Computed values

Q: What does r²SCAN give for Li4Zn(NH2)6 in C2221?
A: The theoretical least direct gap is 3.36 eV.

Task: estimate the r²SCAN+rVV10 result for MoO3 in Pc.
Answer: theoretical least direct gap 1.56 eV
As measured, MoO3 (orthorhombic alpha-MoO3, Pnma) has a smallest direct gap of 3.2 eV (nanostructure, diffuse reflectance spectroscopy).

Task: estimate the r²SCAN result for Mg2PdO4 in Cmmm.
Answer: theoretical least direct gap 1.99 eV

Q: What does r²SCAN+rVV10 give for PtGeSe4 in C2/m?
A: The theoretical least direct gap is 1.01 eV and the theoretical band gap with spin-orbit coupling is 0.66 eV.

Task: estimate the r²SCAN+U result for Suzuki-type Na6MnCl8.
Answer: theoretical least direct gap 4.85 eV

Q: What does r²SCAN+rVV10 give for Ba3AlAs3 in Cmce?
A: The theoretical least direct gap is 0.95 eV.

Q: What does r²SCAN give for ZnSn2O5 in Cmcm?
A: The theoretical least direct gap is 1.84 eV and the theoretical band gap with spin-orbit coupling is 1.63 eV.

Task: estimate the r²SCAN+U result for GdCr3(BO3)4 in R32.
Answer: theoretical least direct gap 3.25 eV

Task: estimate the r²SCAN result for InCr5S8 in C2/m.
Answer: theoretical least direct gap 1.28 eV

Q: What does r²SCAN+U give for Ba2NdMoO6 in P-1 (remark: 4f levels left out)?
A: The theoretical least direct gap is 0.99 eV.

Task: estimate the r²SCAN result for Rb4Zn3F10 in I4/mmm.
Answer: theoretical least direct gap 6.20 eV

Task: estimate the r²SCAN result for hexagonal Y2O2S.
Answer: theoretical least direct gap 3.77 eV

Q: What does r²SCAN+rVV10 give for Ga7Te10 in R32?
A: The theoretical least direct gap is 1.18 eV and the theoretical band gap with spin-orbit coupling is 1.06 eV.

Q: What does r²SCAN+rVV10 give for Mg2TeS in P3m1?
A: The theoretical least direct gap is 2.10 eV and the theoretical band gap with spin-orbit coupling is 1.83 eV.

Q: What does r²SCAN give for La3AgO6 in P2/m?
A: The theoretical least direct gap is 1.53 eV.

Task: estimate the r²SCAN+rVV10 result for AsOF3 in P1.
Answer: theoretical least direct gap 4.47 eV

Q: What does r²SCAN give for Cu2CdSnSe3S in Cm?
A: The theoretical least direct gap is 0.07 eV and the theoretical band gap with spin-orbit coupling is 0.00 eV.

Q: What does r²SCAN+rVV10 give for Ba3Al2S6 in C2/c?
A: The theoretical least direct gap is 3.40 eV.

Q: What does r²SCAN+rVV10 give for Ba2SrTe3 in P-3m1?
A: The theoretical least direct gap is 2.41 eV and the theoretical band gap with spin-orbit coupling is 1.66 eV.

Q: What does r²SCAN+rVV10 give for Rb2ZnBr4 in Pnma?
A: The theoretical least direct gap is 4.30 eV.

Task: estimate the r²SCAN result for Al3BC3 in P63cm.
Answer: theoretical least direct gap 2.60 eV

Task: estimate the r²SCAN+rVV10 result for BiSb3S6 in P21/m.
Answer: theoretical least direct gap 1.08 eV and theoretical band gap with spin-orbit coupling 0.86 eV

Q: What does r²SCAN give for LaAgF4 in P4/mmm?
A: The theoretical least direct gap is 3.27 eV.

Q: What does r²SCAN give for Ba4Sn3O10 in I4/mmm?
A: The theoretical least direct gap is 2.51 eV and the theoretical band gap with spin-orbit coupling is 2.20 eV.

Task: estimate the r²SCAN+rVV10 result for HgAsP in R3m.
Answer: theoretical least direct gap 1.35 eV and theoretical band gap with spin-orbit coupling 0.49 eV

Task: estimate the r²SCAN+U result for Ag2FeF5 in Immm.
Answer: theoretical least direct gap 1.99 eV

Q: What does r²SCAN give for TlAl(SO4)2 in P-3m1?
A: The theoretical least direct gap is 5.62 eV and the theoretical band gap with spin-orbit coupling is 5.28 eV.

Task: estimate the r²SCAN+rVV10 result for FeTe in Cmme.
Answer: theoretical least direct gap 0.48 eV and theoretical band gap with spin-orbit coupling 0.47 eV

Task: estimate the r²SCAN result for Ca12Al14O33 in I-4.
Answer: theoretical least direct gap 2.26 eV
Experimentally, Ca12Al14O33 (I-43d) has a band gap of 6.5 eV (undoped insulator, to cage conduction band).

Q: What does r²SCAN+rVV10 give for MgHgSe2 in P3m1?
A: The theoretical least direct gap is 0.67 eV and the theoretical band gap with spin-orbit coupling is 0.58 eV.

Task: estimate the r²SCAN+U result for Sr4MnF10 in I4/m.
Answer: theoretical least direct gap 5.52 eV

Q: What does r²SCAN+U give for FeSbO4 in Cmmm?
A: The theoretical least direct gap is 2.33 eV and the theoretical band gap with spin-orbit coupling is 2.33 eV.